DFT results

SCAN predicts that O8 Ru1 Ta1 Ti2 (Pmmm) (remark: doubtful: it includes the strain energy of another functional's geometry) has a formation enthalpy of -2.7 eV per atom.

DFT-PBE gives Co2 Fe3 Ni1 (P2/m) (biaxial ε_∥ = +1%, (100) plane) a volume per atom of 12 A^3/atom.

DFT-HSE06 gives a freestanding sheet of germanium diselenide (GeSe2) (under an in-plane biaxial strain of +3.2%) a theoretical direct band gap of 1.127 eV.

DFT-PBE predicts that Ba3 O9 Sn1 Ti2 (P4/mmm) (biaxial ε_∥ = -1%, (100) plane) has a volume per atom of 13 A^3/atom.

DFT-PBEsol gives InN (F-43m) (remark: doubtful: it includes the strain energy of another functional's geometry) a formation enthalpy of 0.0 eV per atom. In experiments on InN (P63mc), the formation enthalpy is -17 kJ/mol.

DFT-PBEsol predicts that Li3 O16 Ti8 (P-4m2) (+3% uniaxial strain parallel to [001]) has a volume per atom of 11 A^3/atom.

DFT-PBE gives Li2PdO2 (Immm) a min. optical phonon freq. at Γ (imag. as negative) of 209.8 1/cm and an average ε_∞ of 5.394.

HSEsol gives rock-salt cadmium sulphide (Fm-3m) a theoretical direct band gap of 2.601 eV. Experimentally, CdS (P63mc) has a band gap of 2.42 eV (bulk).

DFT-PBEsol predicts that Ag1 Bi1 F4 (Cmmm) (remark: doubtful) has a harmonic mean of the directional hole effective masses of 3.668 m_e.

HSEsol gives cubic PTO a theoretical energy gap of 2.7 eV.

DFT-PBEsol predicts that SnPbGe2 (R3m) has a formation enthalpy of 0.2 eV per atom.

DFT-PBEsol predicts that Sn1 Te4 Zr1 (P-4m2) has a density of 6.499 g/cm^3, a mean NN distance of 2.933 angstrom, a lattice constant a of 4.947 angstrom, a lattice constant c of 7.520 angstrom and an average of the 2 shortest interatomic distances from the Te site of 2.933 angstrom.

PET-OMat-S (machine-learned potential) gives Ge1 Si1 (P6_3mc) (biaxial ε_∥ = -1.5%, (0001) plane) (remark: without LO-TO splitting) a highest Γ-point phonon frequency of 488 1/cm. As measured, Si0.5Ge0.5 (diamond-type random alloy, Fd-3m) has a highest zone-centre phonon of 490 cm⁻¹ (film, 300 K, Raman scattering).

HSE06@PBE predicts that N2 O1 Zr2 (P1) (-3% uniaxial strain parallel to [001]) has a theoretical direct band gap of 3.196 eV.

DFT-HSE06 gives a freestanding sheet of lead monoxide (PbO) an E_vac − E_CBM of 1.7 eV.

DFT (LDA) gives Rh1 Ru2 Si2 Y1 (Cmmm) ([100]–[001] shear strain: +2.25%) an electronic density of states near the Fermi level (within about 0.2 eV) of 0.662 states/eV per atom.

r2SCAN+D3(BJ) predicts that Li1 O8 (C2/m) (ε_biax = +2% in the (001) plane, all other strains zero) has an electronic density of states near the Fermi level (within about 0.2 eV) of 0.398 states/eV per atom.

rigid-ion Morse (force field) predicts that ilmenite-type manganese metastannate (R-3) (biaxial ε_∥ = +3%, (0001) plane) has an E_strained − E_unstrained of 20.16 meV atom⁻¹ and a mean biaxial stress (tension positive) of 8.579 GPa.

DFT-r2SCAN gives As1 Ga2 P1 (Pmn2_1) a theoretical direct band gap of 1.551 eV. As measured, GaP0.5As0.5 (alloy, F-43m) has a smallest direct gap of 2.04 eV (polycrystal, 1e+17 carriers per cm³, 300 K, electroreflectance).

PBE+D3(BJ) predicts that Hf3V2Se10 (P-3m1) (+3% biaxial strain in the (0001) plane) has a volume per atom of 23 A^3/atom.

rSCAN gives Au2 S4 Si1 Zn1 (I-42m) a theoretical direct band gap of 0.585 eV.

GW (G₀W₀@PBE) predicts that rock-salt zinc(II) oxide (Fm-3m) (+2% strain along [110], no Poisson relaxation) has a theoretical energy gap of 2.2 eV. In experiments on unstrained ZnO (phase not stated), the band gap is 3.2 eV (probably optical gap).

DFT-PBE predicts that Cd1 O2 Zn1 (P-4m2) has a volume per atom of 14 A^3/atom.

SevenNet-l3i5 (machine-learned potential) gives Li2 Nb1 O6 Ta1 (P4/mmm) (remark: without LO-TO splitting) a highest Γ-point phonon frequency of 889 1/cm.

PET-MAD-S 1.6+D3(BJ) (machine-learned potential) predicts that N2 Nb1 Ta1 (Imm2) (remark: without LO-TO splitting) has a highest Γ-point phonon frequency of 639 1/cm.

LAK gives TiTaSi4 (F222) (+3% uniaxial strain along [100]) a theoretical energy gap of 0.0 eV.

PBE+U gives V2Sb2Fe2O9 (P21/c) a net spin moment of 0.0 μB/atom.

PET-MAD-S 1.6 (machine-learned potential) predicts that CuGaW2O8 (C2/c) (-2% biaxial strain in the (100) plane) has an E_strained − E_unstrained of 6.595 meV atom⁻¹ and a mean biaxial stress (tension positive) of -4.947 GPa.

DFT-PBE gives Ba1 Cd1 Mn2 O6 (P-6m2) a highest spin magnetic moment among all atomic sites of 2.717 Bohr magnetons.

DFT-PBEsol predicts that CsNaF2 (R-3m) (+1.5% biaxial strain in the (0001) plane, other dimensions held) has a m_e* of 0.44 m_e.

DFT (LDA) gives NbReS4 (P-6m2) an electronic density of states near the Fermi level (within about 0.2 eV) of 0.727 states/eV per atom.

WC predicts that Bi1 O3 Ru1 (R3c) (biaxial ε_∥ = +3%, (0001) plane) has a theoretical energy gap of 0.0 eV.